Experimentally, HgIn (R-3m) has a volume of 24.25 Å³/atom (diffraction). We ran DFT-PBEsol on HgIn (R-3m) and found that its cell volume per atom is 24 A^3/atom.
We ran LAK on Ta$_2$NbWC$_3$ (R3m) (at 10 GPa) and found that its density of states N(E) averaged over approximately E$_F$ ± 0.2 eV is 0.207 states/eV per atom.
When Pt4GeSi (P-6m2) is calculated with PET-OMat-S (machine-learned potential) (remark: without LO-TO splitting), the highest optical phonon frequency at Γ is 329 cm⁻¹.
When In$_2$AlAs$_2$Sb (Imm2) (-2% uniaxial strain along [001]) is calculated with DFT-PBEsol, the d$_{max}$ from Sb to its first coordination shell is 2.768 Å and the ⟨ε$_⊥$⟩ is 0.697 %.
We ran PET-OMat-S+D3(BJ) (machine-learned potential) on ordered GaTe$_{0.5}$Se$_{0.5}$ (Cm) (remark: without LO-TO splitting) and found that its highest optical phonon frequency at Γ is 287 cm⁻¹.
We ran DFT-PBEsol on dinickel boride (I4/mcm) and found that its density of states N(E) averaged over approximately E$_F$ ± 0.2 eV is 0.604 states/eV per atom.
When MgZnTe2 (P3m1) is calculated with MACE-MPA-0 (machine-learned potential), the cell volume per atom is 32 A^3/atom.
When GeSi$_5$ (C2/m) (+1.2% biaxial strain in the (100) plane) is calculated with PET-OMat-S (machine-learned potential), the E(ε) − E(0) is 2.936 meV per atom and the average in-plane stress (tensile positive) is 1.880 GPa.
When Ru2Co2Cu3Al7 (P4mm) (at 12 GPa) is calculated with MS2, the density of states N(E) averaged over approximately E$_F$ ± 0.4 eV is 0.308 states/eV per atom and the DOS spin polarization near E$_F$ is 2.24 %.
We ran DFT-r2SCAN on GeSiO4 (P321) (-0.8% biaxial strain in the (0001) plane) and found that its strain perpendicular to the (0001) plane is 0.231 %.
We ran DFT-PBEsol on Pb$_2$CaWO$_6$ (Fm-3m) and found that its ρ is 8.615 g/cm^3, its average nearest-neighbor distance is 2.150 Å, its a-axis lattice constant is 8.273 Å and its avg. NN distance at the Pb site (12 neighbors) is 2.929 Å.
We ran LAK on TiSnS$_4$ (C2/m) (remark: doubtful) and found that its density of states N(E) averaged over approximately E$_F$ ± 0.2 eV is 0.059 states/eV per atom.